Crystal & Space group & Case & expt. & Functional & Calculated band gap [eV] \\
\hline
PrTeCl & P4/nmm, #129 & - & - & DFT-PBEsol & 0.00 \\
Pt5O8 & F-43m, #216 & on the lattice of Ni5O8 & - & MVS & 0.00 \\
Pb3SiC6 & R3m, #160 & - & - & TPSS & 0.00 \\
NiAs-type AlAs & P63/mmc & -1% uniaxial strain along [0001] & unstrained AlAs (zinc blende, F-43m): band gap = 2.1 eV (photoresponse of surface barrier contact) & HSEsol+SOC & 0.00 \\
Pb3MoO6 & C2/m, #12 & -2% biaxial strain in the (001) plane & - & DFT (r2SCAN) & 1.22 \\
CaSnZn2O4 & Imm2, #44 & - & - & DFT (LDA) & 1.21 \\
Xe & P63/mmc & at 4 GPa & Xe (solid): band gap = 9.3 eV (solid, at zero pressure) & HSE06+D3 & 7.69 \\
CBrN & R3m, #160 & - & - & HSE06+D3 & 6.69 \\